- C4H4N8 [P21/c], at 0.5 GPa: rVV10 volume 9.8 Å³/atom [measured: C4H4N8 (P21/c) at ambient pressure: volume = 10.39 Å³/atom (93 K, diffraction)]
- Ga<sub>2</sub>NiCoCa [P4<sub>2</sub>/mmc]: MACE-MPA-0 (machine-learned potential) volume 17.1 Å³/atom
- Al<sub>4</sub>SrBaS<sub>8</sub> [C222], -2% (100) biaxial strain: PET-MAD-S 1.6 (machine-learned potential) volume 24.0 Å³/atom
- cubic Mn<sub>3</sub>B<sub>7</sub>O<sub>13</sub>Br, parallel spins: DFT (PBEsol) volume 9.5 Å³/atom [measured: Mn3B7O13Br (Pca21): volume = 9.70 Å³/atom (diffraction)]
- Sn<sub>4</sub>Cd<sub>2</sub>Se<sub>5</sub>Te [P3m1]: DFT (r2SCAN) volume 26.7 Å³/atom
- FeW<sub>4</sub>MoTa<sub>6</sub> [Imm2]: hybrid DFT (HSE06) volume 16.3 Å³/atom
- AlIn<sub>4</sub>AsSb<sub>4</sub> [R3m], -0.5% (0001) biaxial strain: PET-OMat-S (machine-learned potential) volume 33.5 Å³/atom
- InMn<sub>5</sub> [Cmmm], +1% uniaxial deformation along [010]: DFT (r2SCAN) (remark: doubtful: it relaxed to a cell whose proportions differ from the given one's by over 8%) volume 16.1 Å³/atom
- Ba2TlNbO6 [I4/m]: hybrid DFT (HSE06) volume 14.8 Å³/atom
- Hg4ZnSe2Te3 [R3m]: MACE-MPA-0 (machine-learned potential) volume 33.1 Å³/atom
- GaCa<sub>3</sub> [P4/mmm]: hybrid DFT (HSE06) volume 33.8 Å³/atom
- Bi<sub>2</sub>Cr<sub>2</sub>Ra [I4/mmm], at a pressure of 0.5 GPa: DFT (r2SCAN) volume 29.9 Å³/atom
- PtCr<sub>8</sub> [I4/mmm]: DFT (PBEsol) volume 11.7 Å³/atom
- Mg<sub>6</sub>SiGe<sub>3</sub> [Imma]: DFT (PBEsol) volume 19.6 Å³/atom
- Ni<sub>2</sub>PtMnW<sub>2</sub> [P4mm], +1.6% (100) biaxial strain: PET-OMat-S (machine-learned potential) volume 13.7 Å³/atom
- Sc<sub>6</sub>Mg<sub>2</sub>O [Fm-3m], at a pressure of 4.5 GPa: DFT (PBEsol) volume 19.1 Å³/atom
- Pb<sub>3</sub>MgS<sub>3</sub>Se [R3m]: AM05 volume 24.5 Å³/atom
- In<sub>5</sub>FeY<sub>3</sub> [P-62m]: SevenNet-l3i5 (machine-learned potential) (remark: not the ground state) volume 24.4 Å³/atom
- AgScBa<sub>2</sub>O<sub>4</sub> [P4/mmm]: hybrid DFT (HSE06) volume 17.9 Å³/atom
- PtSe [R-3m]: optB88-vdW volume 20.9 Å³/atom
- Ca2V3O8 [C2/m], -1.5% biaxial strain in the (001) plane: SevenNet-l3i5 (machine-learned potential) volume 12.4 Å³/atom
- Ga<sub>8</sub>N<sub>3</sub>Sb<sub>5</sub> [P3m1]: DFT (r2SCAN) volume 21.9 Å³/atom
- Ga<sub>6</sub>ZrMg [C2/m], P4/mmm configuration: DFT (r2SCAN) volume 17.2 Å³/atom
- Co<sub>3</sub>Ir<sub>3</sub>Ta<sub>2</sub> [Pm]: PET-OMat-S (machine-learned potential) volume 13.7 Å³/atom
- Ta12Cu3Ni [I4/mmm]: hybrid DFT (HSE06) volume 16.5 Å³/atom
- InGa2AuP4 [P-42m]: DFT (r2SCAN) volume 21.7 Å³/atom
- Mn2Co3Ge [P-3m1], at 6 GPa: DFT (r2SCAN) volume 11.2 Å³/atom
- AlCdNO [Pmc2<sub>1</sub>]: DFT (PBEsol) volume 12.8 Å³/atom
- Zn<sub>2</sub>MoTi<sub>3</sub> [Cmmm]: r2SCAN+SOC volume 15.5 Å³/atom
- C<sub>4</sub>H<sub>6</sub>As<sub>10</sub> [P2<sub>1</sub>/c]: r2SCAN+D3(BJ) volume 17.5 Å³/atom
- SnMnInTlI<sub>6</sub> [R3]: DFT (PBEsol) volume 38.7 Å³/atom
- BaAgCuAs2 [P4/nmm]: DFT (PBEsol) volume 20.6 Å³/atom